First-principles data

We ran DFT-PBEsol on rhombohedral barium titanate (under an applied pressure of 2.5 GPa) (remark: doubtful) and found that its average lattice thermal conductivity at 300 K is 5.749 W/m·K, its κph(300 K) perpendicular to the c axis is 5.713 W/m·K, its c-axis component of the lattice thermal conductivity tensor at 300 K is 5.819 W/m·K and its directionally averaged lattice thermal conductivity at 300 K without isotope scattering is 5.772 W/m·K. As measured, BaTiO3 (P4mm) at ambient pressure has a thermal conductivity of 6.2 W/(m K) (300 K), a thermal conductivity of 5.5 W/(m K) (in the basal plane, 300 K, steady state) and a thermal conductivity of 4 W/(m K) (along c, 300 K, steady state).
When CuIr [P4/mmm] is calculated with PET-OMAD-S (machine-learned potential) (remark: without LO-TO splitting), the top zone-centre optical mode is 244 1/cm.